We ran DFT-PBEsol on the (110) Ta5Mo4 surface (I4/mmm) (6.8 Å slab) and found that its calculated energy gap is 0.00 eV.

When the (110) surface of MgPtPdAl (F-43m) (4.4 Å film) is calculated with optB88-vdW, the calculated energy gap is 0.00 eV.

When a slab cut parallel to the (11-20) plane of MgZn3Te4 (approximately 11 Å thick, with O on the outermost Te sites) is calculated with hybrid DFT (HSE06), the calculated energy gap is 2.69 eV.

When the (100) Ag2SiSe3 surface (Cmc2_1) (18.0 Å slab) is calculated with DFT (r2SCAN), the calculated energy gap is 1.38 eV.

We ran hybrid DFT (HSE06) on the (110) CaSc4Zn5 surface (P4/mmm) (4.7 Å slab) and found that its calculated energy gap is 0.00 eV.

We ran hybrid DFT (HSE06) on a (100) film of CaFe2SiP (about 8 Å thick, with Sr for the outermost Ca) and found that its calculated energy gap is 0.00 eV.

When the (110) VCr2Mn surface (F-43m) (4.0 Å slab) is calculated with DFT (r2SCAN) (remark: doubtful), the calculated energy gap is 0.00 eV.

When the (101) surface of LaCu2Zn4 (I4/mmm) (4.0 Å film) is calculated with hybrid DFT (HSE06), the calculated energy gap is 0.00 eV.

We ran HSE12s on a (001)-oriented surface of PbPo (lead polonide) (Fm-3m) (13.1 Å slab) and found that its calculated energy gap is 1.09 eV.

When Ba3GeO (Pnma) is calculated with sX-LDA, the calculated energy gap is 0.36 eV. In experiments on Ba3GeO (Pnma), the band gap is 0.58 eV (orthorhombic inverse perovskite, ceramic, 300 K, diffuse reflectance).

When the (110) TiRu5Si4 surface (P4/mmm) (8.3 Å slab) is calculated with DFT (r2SCAN), the calculated energy gap is 0.00 eV.

When TaMo (P4/nmm) is calculated with hybrid DFT (HSE06), the calculated energy gap is 0.00 eV.

We ran vdW-DF2 on the (10-11) Co2NiCu2 surface (R-3m) (6.4 Å slab) and found that its calculated energy gap is 0.00 eV.

We ran HISS on a sheet of TeSe2 (R-3m) (5 layers) and found that its calculated energy gap is 0.75 eV.

We ran GW (G0W0 from r²SCAN) on SeO2 (selenious anhydride) (Pmc2_1) and found that its calculated energy gap is 5.79 eV.

We ran hybrid DFT (HSE06) on the (100) CaMn4Ge6 surface (I-42m) (9.5 Å slab) and found that its calculated energy gap is 0.00 eV.